Simulation summary

[PET-OMAD-S (machine-learned potential)] hcp hafnium metal (P6₃/mmc), -0.75% biaxial strain in the (10-10) plane: volume = 21.5 Å³ per atom [lab value: unstrained Hf (P63/mmc): volume 22.38 Å³/atom (diffraction)]
[rVV10] PbSnCl₆ (Pmma): volume = 29.0 Å³ per atom